Formula; Space group; Functional; Remark; Volume [Å³/atom]; expt.
titanium monoaluminide (TiAl); P4/nmm; DFT (PBEsol); -; 16.1; -
As1 Ga7 P3 Sb3; R3; DFT (PBEsol); -; 24.2; -
bismuth thioiodide (BiSI); Pnma; DFT (PBEsol); doubtful: it relaxed to a cell whose proportions differ from the given one's by over 8%; 30.0; volume = 29.62 Å³/atom (diffraction)
Ca1 Hf2 O6 Pb1; Pmm2; BLYP; -; 14.8; -